Calculated properties

La₅Si₃ (I4/mcm) | HSE06 hybrid DFT | lattice constant a 8.007 Å | lattice constant c 14.072 Å; vs measured: a = 7.976, c = 14.107 Å (diffraction)
ThSi2-type barium digermanide (I4₁/amd) | r2SCANh | lattice constant a 4.812 Å | lattice constant c 14.625 Å; vs measured: a = 4.769, c = 14.737 Å